crystal	space group	case	functional	remark	result	experiment
ZnMgBaAs<sub>2</sub>	P4<sub>2</sub>/mmc, tetragonal	-	DFT (r2SCAN)	-	E<sub>f</sub> -0.98 eV atom⁻¹	-
Sr<sub>2</sub>BC<sub>3</sub>N<sub>3</sub>	Cm, monoclinic	-	DFT (r2SCAN)	-	computed minimum vertical gap between the valence and conduction bands 1.66 eV	-
thortveitite-type In<sub>2</sub>Ge<sub>2</sub>O<sub>7</sub>	-	-	DFT (r2SCAN)	-	atomic volume 13.0 Å^3/atom	volume 12.73 Å³/atom (300 K, diffraction)
LuNaS<sub>2</sub>	R-3m, rhombohedral	-	hybrid DFT (HSE06)	-	computed minimum vertical gap between the valence and conduction bands 4.34 eV	-
RuNi<sub>2</sub>Li<sub>3</sub>O<sub>6</sub>	C2/m, monoclinic	-	r²SCAN+U	-	crystallographic density D<sub>x</sub> 5.11 g cm⁻³; decomposition energy ΔE<sub>d</sub> (compound minus competing phases) 59 meV atom⁻¹; density of states at the Fermi energy 0.11 per eV per atom	-
CaBaSbF	P2<sub>1</sub>/c, monoclinic	no spin	r²SCAN+rVV10	-	atomic volume 29.4 Å^3/atom	-
WO3	Pm-3m	-	DFT (PBE)	-	crystallographic density D<sub>x</sub> 6.87 g cm⁻³; cohesive energy 6.57 eV atom⁻¹	WO3 (P21/c): density 7.16 g/cm³ (specific gravity), cohesive energy 2439.8 kJ/mol (atomisation enthalpy at 298 K)
RhAgCd2H2	P4/mmm	-	DFT (r2SCAN)	-	E<sub>f</sub> -0.07 eV atom⁻¹	-
Cu<sub>3</sub>LaCa<sub>6</sub>	P6<sub>3</sub>mc, hexagonal	-	DFT (PBE)	-	net magnetization 0.00 μB per atom	-
CsLiMnP2	I-4m2	-	DFT (PBE)	-	crystallographic density D<sub>x</sub> 3.57 g cm⁻³; cohesive energy 3.04 eV atom⁻¹; density of states at the Fermi energy 0.33 per eV per atom	-
Al<sub>3</sub>PdIr<sub>2</sub>Hf<sub>3</sub>	P-62m, hexagonal	-	DFT (r2SCAN)	-	atomic volume 17.0 Å^3/atom	-
LaNi3Mn4O12	Im-3	-	DFT (r2SCAN)	-	largest local moment 2.73 μ_B; magnetisation μ<sub>0M</sub> 0.42 T; absolute DOS spin polarization at E<sub>F</sub> 100 %; energy advantage of parallel spin alignment over the best alternative arrangement -46 meV per magnetic atom	-
rhombohedral BiFeO3	R3c	-	r²SCAN+U	-	crystallographic density D<sub>x</sub> 8.29 g cm⁻³; decomposition energy ΔE<sub>d</sub> (compound minus competing phases) 4 meV atom⁻¹	density 8.4 g/cm³
Zn<sub>17</sub>Th<sub>2</sub>	R-3m, rhombohedral	-	DFT (r2SCAN)	-	E<sub>f</sub> -0.26 eV atom⁻¹	-
Fe<sub>2</sub>Na<sub>3</sub>N<sub>4</sub>	Pnma, orthorhombic	-	DFT (r2SCAN)	-	net magnetization 0.00 μB per atom	-
LiNH<sub>3</sub>Cl	Cmc2<sub>1</sub>, orthorhombic	start: r²SCAN	GW (G₀W₀@r²SCAN)	-	computed band-gap energy 8.69 eV	-
HgKClF<sub>2</sub>	Pm, monoclinic	-	DFT (r2SCAN)	-	E<sub>f</sub> -1.92 eV atom⁻¹	-
ReMnSm<sub>2</sub>O<sub>6</sub>	P2<sub>1</sub>/c, monoclinic	-	hybrid DFT (HSE06)	4f moments left out	largest local moment 4.18 μ_B; magnetisation μ<sub>0M</sub> 0.19 T; energy advantage of parallel spin alignment over the best alternative arrangement 11 meV per magnetic atom	-
FeCuAc<sub>2</sub>O<sub>6</sub>	R-3, rhombohedral	-	r²SCAN+U	-	crystallographic density D<sub>x</sub> 9.04 g cm⁻³; decomposition energy ΔE<sub>d</sub> (compound minus competing phases) -8 meV atom⁻¹	-
GaCa<sub>2</sub>As	Cmcm, orthorhombic	-	DFT (r2SCAN)	-	crystallographic density D<sub>x</sub> 3.38 g cm⁻³; decomposition energy ΔE<sub>d</sub> (compound minus competing phases) 193 meV atom⁻¹; cohesive energy 3.35 eV atom⁻¹; density of states at the Fermi energy 0.49 per eV per atom	-
LaGe<sub>2</sub>	P-3m1, trigonal	-	DFT (PBE)	-	E<sub>f</sub> -0.65 eV atom⁻¹	-
HfThSr<sub>2</sub>O<sub>6</sub>	R3, rhombohedral	-	PBE0	-	atomic volume 15.5 Å^3/atom	-
TlBe<sub>4</sub>Ni<sub>2</sub>Mn<sub>3</sub>	I4/mmm, tetragonal	-	r²SCAN+rVV10	-	E<sub>f</sub> -0.12 eV atom⁻¹	-
PtBa<sub>5</sub>As<sub>3</sub>	P6<sub>3</sub>/mcm, hexagonal	-	DFT (r2SCAN)	-	largest local moment 0.14 μ_B; magnetisation μ<sub>0M</sub> 0.02 T; absolute DOS spin polarization at E<sub>F</sub> 62 %; energy advantage of parallel spin alignment over the best alternative arrangement 4 meV per magnetic atom	-